According to DFT-LDA, Pb substituting for Bi (3-fold site) in Bi4As3 (R-3m) (1 in 16) has a substitution energy of -0.19 eV.
At the r2SCAN meta-GGA level, the (100) surface of W3Si4 (I4/mmm) (4.8 Å film) shows a mean distance to the nearest neighbour of 2.516 Å, a distance between the film's outermost nuclei of 3.380 Å and a shortest distance between two atoms of 2.404 Å.
According to HSE06 hybrid DFT, the (100) facet of Co3Ga (I4/mmm, No. 139) (7.2 Å film) has a magnetic moment of 1.33 μB/atom.
According to r2SCAN meta-GGA, Pd13Si2 (P-1, No. 2) has a density of states within about 0.4 eV of the Fermi level of 0.771 states/eV per atom.
At the DFT-LDA level, Li4SrAs2 (R-3m) shows a hole mass (harmonic mean over directions) of 0.344 m_e.
According to DFT-LDA, Cd3Hg2ZnSbSe5 (Cm) (far pair) has a calculated gap between filled and empty levels of 0.000 eV.
According to MACE-MPA-0 (machine-learned potential), the (100) facet of CeNi2As2 (P4/nmm, No. 129) (4.2 Å film) has a surface energy of 0.84 J/m2.
According to OFR2, NbMo3Se6Te2 (P1) has a density of states within about 0.4 eV of the Fermi level of 0.322 states/eV per atom.
According to DFT (PBEsol), a neutral C interstitial defect (C_{i}) in Cu7BiO12 (Im-3, No. 204) (40-atom cell) has a density of states within about 0.4 eV of the Fermi level of 0.432 states/eV per atom.
At the TASK level, the (100) surface of HfRhNiZn (I-4m2) (6.0 Å film) shows a work function of 3.80 eV.
At the GAM level, the (001) facet of CaIrIn2 (Cmcm, No. 63) (8.0 Å film) (remark: doubtful: it includes the strain energy of another functional's geometry) shows a surface energy of 0.78 J/m2.
At the DFT (PBEsol) level, the (11-20) facet of VMo2C2 (R-3m, No. 166) (10.3 Å film) shows a density of states within about 0.2 eV of the Fermi level of 0.704 states/eV per atom.
At the r2SCAN meta-GGA level, a neutral S-on-Si antisite defect (S_{Si}) in Sc5SiS5 (C2/m, No. 12) (44-atom cell, from the pure elements) shows a formation energy of -2.88 eV.
At the vdW-DF level, substitutional Li on the Sn site (Li_{Sn}) in cassiterite (stannic oxide) (1 in 8) (remark: doubtful) shows a net spin moment of the cell of 3 μB and a largest spin moment on one atom of 0.418 μB.
According to DFT (PBEsol), MnCo2Fe3 (P-3m1, No. 164) has a volume of 10.9 Å³/atom.
At the HISS level, a (100) film of Cu5Zn2Al (about 7 Å thick ({110} on the underlying tetragonal axes)) (remark: doubtful) shows a density of states within about 0.2 eV of the Fermi level of 0.300 states/eV per atom.
At the DFT (PBEsol) level, the (10-10) facet of Y4AuCu2Zn (R-3m, No. 166) (4.3 Å film) shows a work function of 3.14 eV.
According to MACE-MPA-0 (machine-learned potential), MgYPd5P2 (P4/mmm, No. 123) has a formation energy of -0.86 eV/atom.
According to DFT (PBEsol), the (11-20) surface of CaPtP (P-6m2) (10.0 Å film) has a calculated band gap of 0.00 eV.
According to r2SCAN meta-GGA, Ti5PtZn2 (I4/mmm, No. 139) (remark: doubtful: it includes the strain energy of another functional's geometry) has a formation energy of -0.36 eV/atom.
At the DFT (PBEsol) level, In3Al3NP5 (P3m1, No. 156) shows a formation energy of -0.29 eV/atom.
According to PET-OMat-S (machine-learned potential), Pd2Ga (P-1, No. 2) has a volume of 15.2 Å³/atom. Measurements on Pd2Ga (Pnma) find a volume of 14.43 Å³/atom (295 K, diffraction).
At the r²SCAN+D4 level, the (11-20) surface of CaCu2S2 (P-3m1) (7.7 Å film) shows an ionization potential of 3.99 eV.
At the r2SCAN meta-GGA level, a neutral Sb vacancy (next to 1 Se and 5 Te) in a sheet of Sb6SeTe8 (30-atom cell) shows a height between the outermost atoms of 7.461 Å, a mean outward shift of the defect site's first shell of neighbours of -0.333 Å and a largest shift of a host atom of 2.104 Å.